DFT results

| formula | space group | expt. | method | result |
|---|---|---|---|---|
| Lu₆Zr₁₃N₂₀(001) | I4/m | - | r2SCAN | specific surface energy 1.48 J/m2 |
| Cd₆TiO₈ | Fm3̄m | - | HSE06 | computed VBM–CBM gap 1.67 eV |
| hafnium tritelluride (HfTe₃) | P2₁/m | - | r2SCAN+rVV10 | magnetization M 0.00 μ_B/atom |
| Rb₂Y₃BO₄N₂ | R3̄m | - | an estimate of Ce³⁺'s light (PBEsol ΔSCF and a learned potential's force constants) | estimated Stokes shift for trivalent cerium 0.23 eV; estimated bandwidth of each component of the Ce³⁺ emission doublet at 300 K 206 meV |
| ZnAlBO₄ | Pnma | - | r2SCAN | computed smallest direct gap 5.00 eV |
| rock salt cadmium(II) sulfide | - | CdS (α, wurtzite, P63mc): formation enthalpy = -34.5 kcal/mol (298 K) | r2SCANh | E_form -0.76 eV atom⁻¹ |
| calcium monoselenide (CaSe) | P6₃/mmc | CaSe (Fm-3m): formation enthalpy = -88 kcal/mol (298 K) | r2SCAN | E_form -2.25 eV atom⁻¹ |
| LiZnBeAlS₄ | I4̄ | - | r2SCAN | magnetization M 0.00 μ_B/atom |
| MnW4(NO)(N3)23 | P1 | - | r2SCAN+rVV10 | E_form 0.50 eV atom⁻¹ |
| LaPd3Si | P4mm | - | r2SCAN | formation energy with respect to competing phases -12 meV/atom; Fermi-level density of states 0.55 per eV per atom |
| Ba₂LaSc₂O₆ | I4/mmm | - | r2SCAN | specific surface energy of the easiest face in its most favourable termination 0.49 J/m2 |
| NGO (NdGaO₃) | Pnma | density = 7.561 g/cm³ (perovskite, from unit-cell volume) | r2SCAN | volumetric mass density 7.52 g cm⁻³; formation energy with respect to competing phases -1 meV/atom |
| Ti₂SnO₅ | Cmcm | - | r2SCAN | V/N 17.0 Å³/atom |
| ScGaO₃ | Pna2₁ | - | r2SCAN | shear elastic modulus 71 GPa; Young's modulus of elasticity 187 GPa |
| Na5Mg10In4GaTe20 | P21 | - | HSE06 | computed VBM–CBM gap 2.71 eV |
| Ba₂NF | R3̄m | - | r2SCAN+rVV10 | V/N 22.5 Å³/atom |
| hermannroseite (CaCu(PO₄)(OH)) | - | - | r2SCAN | shear elastic modulus 47 GPa; Young's modulus of elasticity 121 GPa |
| Cu₆C₅N | P3m1 | - | r2SCAN+rVV10 | V/N 9.3 Å³/atom |
| Y2Si3O9 | P63/mcm | - | r2SCAN | magnetization M 0.00 μ_B/atom |
| Mn4Rh3Pd2Hg3 | Pmmm | - | r2SCAN | area-averaged γ of the equilibrium crystal shape (ECS) 0.78 J/m2; Wulff area fraction of the main facet family 59 %; particle flatness (Wulff model) 2.95; elongation of the Wulff shape 1; sphericity of the equilibrium crystal shape 0.75; formation energy ΔE_f for a 5 nm crystallite -0.198 eV atom⁻¹ |
| NbIrPt₆B | P4/mcc | - | r2SCAN+rVV10 | E_form -0.17 eV atom⁻¹ |
| BiS₃Cl₃ | P3̄ | - | r2SCAN | volumetric mass density 3.06 g cm⁻³; formation energy with respect to competing phases 32 meV/atom; cohesive energy (E_coh) 2.77 eV atom⁻¹ |
| Nb3Mo2Si3C | P63/mcm | - | r2SCAN | E_form -0.62 eV atom⁻¹ |
| K3Bi3HfS8 | R-3m | - | G0W0@r2SCAN (with r2SCAN's spin-orbit coupling added) | computed minimum direct band gap (G0W0+SOC) 1.75 eV; computed G0W0+SOC direct–fundamental gap difference 0.00 eV |